DFT results

half-Heusler NiMnSb (#216) ((001)-plane biaxial strain: +2.25%, cell clamped out of plane) was studied in WC, where its N(E) within ~0.2 eV of E<sub>F</sub> equals 0.257 states/eV per atom, its mean Fermi speed equals 7.815 10⁵ m/s, its spin polarisation in the vicinity of the Fermi level equals 94.88 % and its highest spin moment of any atom equals 3.628 μB. In the lab, unstrained NiMnSb (F-43m) shows an ordered moment of 3.85 μB (for Mn, XMCD sum rules).